hybrid DFT (HSE06) run on Y4Hf3O12 (P-1) finished: calculated energy gap = 6.12 eV
hybrid DFT (HSE06) run on CuCoZrS4 (Imma) finished: calculated energy gap = 0.86 eV
hybrid DFT (HSE06) run on SbOF (antimony(III) oxyfluoride) (Pnma) finished: calculated energy gap = 4.07 eV
hybrid DFT (HSE06) run on Tl3SBr (C2/m) finished: calculated energy gap = 0.98 eV
DFT (r2SCAN) run on SrMg5Si3 (Cmcm) finished: calculated energy gap = 0.00 eV
hybrid DFT (HSE06) run on BaAu2BiSb (P4/nmm) finished: calculated energy gap = 0.00 eV
hybrid DFT (HSE06) run on Ti3PSe3 (I4_132) finished: calculated energy gap = 0.22 eV
hybrid DFT (HSE06) run on C3H8ClNO2 (P2_1/c) finished: calculated energy gap = 5.95 eV
hybrid DFT (HSE06) run on LaCm3O4Br4 (Amm2) finished: calculated energy gap = 5.38 eV
hybrid DFT (HSE06) run on Na2BeGeTe4 (I-4) finished: calculated energy gap = 1.53 eV
DFT (r2SCAN) run on Y3MgFe (C2/m) finished: calculated energy gap = 0.00 eV
DFT (r2SCAN) run on MnNi2Pt3 (Cmmm) finished: calculated energy gap = 0.00 eV
hybrid DFT (HSE06) run on Na2Co(CO3)(SO4) (P21) finished: calculated energy gap = 4.55 eV
hybrid DFT (HSE06) run on AsP (C2/m) finished: calculated energy gap = 0.43 eV; vs lab value: AsP (alloy, Cmce): band gap = 0.23 eV (FTIR absorption)
hybrid DFT (HSE06) run on NaHS4 (P-1) finished: calculated energy gap = 1.77 eV
hybrid DFT (HSE06) run on AgSO3F (P21) finished: calculated energy gap = 4.39 eV